We ran GGA-PBEsol on a (11-20) slab of InBPAs (space group P3m1) (7.4 Å thick) and found that its electron affinity (EA) is 4.19 eV.
We ran GGA-PBEsol on a (010) slab of AlGaSe3 (space group Cc) (6.8 Å thick) (remark: doubtful: it includes the strain energy of another functional's geometry) and found that its E_surf is 0.12 J/m2.
We ran GGA-PBE on Al3Sb2As (space group P3m1) and found that its cell volume per atom is 28.0 Å3/atom.
When B1 indium(III) nitride is calculated with MACE-MPA-0 (machine-learned potential), the cell volume per atom is 12.9 Å3/atom. As measured, InN (P63mc) has a volume of 15.39 Å³/atom (diffraction).
When MoSeTe (space group Pmn21) is calculated with DFT-LDA, the density of states N(E) averaged over approximately E_F ± 0.4 eV is 0.355 states/eV per atom.
We ran GGA-PBEsol on a (11-20) slab of Pb2SSe (space group R-3m) (4.3 Å thick) and found that its valence band maximum below the vacuum level is 4.72 eV.
When N(O) (site 3 of 6) in Zn2MgO3 (space group P3m1) (16.7% N substitution) is calculated with GGA-PBEsol, the computed occupied-unoccupied gap is 0.000 eV.
We ran rSCAN on PdK2BrCl3 (space group Amm2) and found that its electron effective mass m* is 0.90 m0.
When aluminum arsenide is calculated with PET-MAD-S 1.6+D3(BJ) (machine-learned potential), the incompressibility is 70 GPa. As measured, it has a bulk modulus of 74 GPa (zincblende).
When a (11-20) slab of bismuth antimonide (space group R3m) (6.7 Å thick) is calculated with GGA-PBEsol, the computed lowest direct bandgap is 0.303 eV.
We ran WC on CuNi2Co (space group Pmm2) (remark: doubtful: it includes the strain energy of another functional's geometry) and found that its formation energy per atom is 0.07 eV atom⁻¹.
We ran GGA-PBEsol on a (100) slab of WGeSi (space group C2/m) (8.0 Å thick) and found that its density of states N(E) averaged over approximately E_F ± 0.2 eV is 0.677 states/eV per atom.
We ran vdW-DF2 on a (100) slab of MoTaN (space group P4/nmm) (6.1 Å thick) and found that its computed energy gap is 0.00 eV.
When the (010) surface of Ti3CoPd2Ge3 (space group Amm2) (17.2 Å film) is calculated with r²SCAN, the density of states N(E) averaged over approximately E_F ± 0.2 eV is 0.662 states/eV per atom.
We ran GGA-PBE on a (010) slab of InSc5N6 (space group C2/m) (4.8 Å thick) and found that its work function is 3.47 eV.
When a (110) slab of RuTiTe (space group F-43m) (10.7 Å thick) is calculated with GGA-PBEsol, the E_surf is 1.52 J/m2.
We ran WC on a (101) slab of gamma-titanium aluminide (13.9 Å thick) and found that its computed energy gap is 0.00 eV. As measured, bulk TiAl (phase not stated) has a band gap of 0 eV (metallic, no gap).
When AuCuSn2 (space group P-3m1) is calculated with PET-OMat-S (machine-learned potential), the C44 is 31.59 GPa.
We ran PET-MAD-S 1.6 (machine-learned potential) on a (111) slab of iron (space group Fm-3m) (9.8 Å thick) and found that its E_surf is 2.90 J/m2. In experiments on Fe (phase not stated), the mean surface energy is 2.1 J/m² (generally measured just below melting point).
We ran GGA-PBEsol on Cd(In) in bct indium (1 of 27 replaced) and found that its energy of substitution is 0.14 eV.
When S(N) (site 1 of 2) in boron nitride (space group P-6m2) (1 of 18 replaced) is calculated with rev-vdW-DF2, the total spin magnetic moment of the cell is 1 μB.
When a (0001) slab of quartz (silicon dioxide) (space group P3_221) (9.1 Å thick) is calculated with PBE0@PBE, the computed lowest direct bandgap is 6.452 eV. In the lab, bulk SiO2 (P42/mnm) shows an optical gap of 8.75 eV (single crystal, 290 K, optical absorption threshold).
When LaLuAl2O6 (space group Imm2) is calculated with MACE-MPA-0 (machine-learned potential) (remark: doubtful: the cell and its end members may not have kept one structure), the ΔE_mix vs. Imma LaAlO3 and Imma LuAlO3 is 20.46 meV/atom.
We ran rev-vdW-DF2 on a sheet of Cr2SbBr2I (space group Pmm2) (1 layer) and found that its spin polarization around the Fermi energy is 85.08 % and its maximum site-projected spin moment is 3.397 μB.